DFT results

Calculations on a S dopant on a Br site (S_Br) in a sheet of BiBrInP (+2% in-plane biaxial strain, 11.1% S doping) with DFT (PBEsol) (remark: doubtful) yield an electron work function of 5.3 eV.
With r2SCAN meta-GGA, we obtain for the CGe2Si2Sn(010) surface (space group Cm) (5.5-Å-thick slab) a calculated E_gap of 0.0 eV.
With HSE06@PBE, we obtain for a neutral P vacancy in beta-Li3PO4 (space group Pmn21) (32-atom cell) a calculated widest gap in the density of states around E_F of 3.051 eV, a calculated electronic gap between occupied and empty levels of 2.631 eV, a cell spin magnetic moment of 5 Bohr magnetons and a largest local spin magnetic moment μ_spin of 0.821 Bohr magnetons. Experiment gives undoped Li3PO4 (Pnma) an optical gap of 8.16 eV (single crystal, 293 K, optical absorption edge at K = 100 cm-1).
With r2SCAN meta-GGA, we obtain for matlockite-type BrFSr (space group P4/nmm) an a of 4.225 Å, a unit-cell edge length c of 7.387 Å, a density ρ of 4.698 g/cc, an average distance from each atom to its closest neighbor of 2.752 Å and a minimum interatomic distance of 2.514 Å. Measurements on it find a = 4.217, c = 7.337 Å.
Calculations on a neutral missing Ge atom (v_Ge) in B20 cobalt monogermanide (space group P2_13) (32-atom supercell) with DFT (PBEsol) (remark: doubtful: the result may have an error that comes from the set-up or the analysis) yield an avg. 1NN radial relaxation around the defect (+ outward, − inward) of -0.034 Å.
With DFT-LDA, we obtain for the (11-20) surface of GeSi4C (space group P3m1) (7.2 Å film) a DOS near E_F (about ±0.2 eV) of 0.236 states/eV per atom.
Calculations on GeO4Sn (space group Cmmm) with r2SCAN meta-GGA yield a bulk modulus B_0 of 230 GPa.
With DFT (PBEsol), we obtain for MgZn2O3 (space group I-4m2) an a of 3.242 Å and a unit-cell edge length c of 13.53 Å.